Calculated properties

Mo<sub>2</sub>W<sub>2</sub>SeTe<sub>7</sub> in Pm by r2SCAN+rVV10 -> lattice constant a 6.228 Å, cell parameter along the b axis 3.472 Å, c-axis length 14.17 Å, calculated density 8.306 g/cm³, avg. NN distance r<sub>NN</sub> 2.715 Å, ∠(a, c) of the conventional cell 91.21 degrees
white tin (Sn) by GFN1-xTB (tight binding) -> mean atomic volume 22.2 A^3/atom [expt.: volume = 27.05 Å³/atom (diffraction)]
Cd4SSeTe2 in C2/m by DFT (LDA) -> calculated bandgap 0.00 eV
CuCr2S4 in P2/m by DFT (LDA) -> DOS within ~0.2 eV of E<sub>F</sub> 0.582 states/eV per atom, DOS spin polarization near E<sub>F</sub> 87.29 %, largest local magnetic moment (spin contribution) 2.602 μB
defect stannite Ga<sub>2</sub>ZnS<sub>4</sub> by rev-vdW-DF2 -> mean atomic volume 20.7 A^3/atom
NbAs in I4<sub>1</sub>md by PW91 -> calculated bandgap 0.00 eV [expt.: band gap = 0 eV (metallic, no gap)]
GeNbCSn in P3m1 by DFT-PBEsol -> DOS within ~0.2 eV of E<sub>F</sub> 0.650 states/eV per atom
NiPtGeSi in Pmn2<sub>1</sub>, +3% [010] uniaxial strain by DFT-PBE -> lattice constant a 3.472 Å, cell parameter along the b axis 5.761 Å, c-axis length 5.894 Å, calculated density 9.987 g/cm³, avg. NN distance r<sub>NN</sub> 2.425 Å, minimum first-shell distance around Ni 2.374 Å
CaNTe<sub>3</sub> in R-3 by r2SCAN+D3(BJ)-ATM (remark: doubtful: it includes the strain energy of another functional's geometry) -> enthalpy of formation -0.19 eV per atom
Zn5STe4 in I4/mmm by PET-OMat-S (machine-learned potential) (remark: without LO-TO splitting) -> maximum zone-center phonon frequency (no LO-TO splitting) 284 cm^-1
NbCuBr2F in P2/m by DFT-r2SCAN (remark: doubtful: a missing or small moment may come from starting with too little spin, or none) -> DOS within ~0.2 eV of E<sub>F</sub> 0.780 states/eV per atom
Zr<sub>2</sub>SrBaO<sub>6</sub> in Amm2, initial symmetry: Cm (No. 8) by MACE-MPA-0 (machine-learned potential) -> total energy with respect to the Amm2 structure 0.00 meV per atom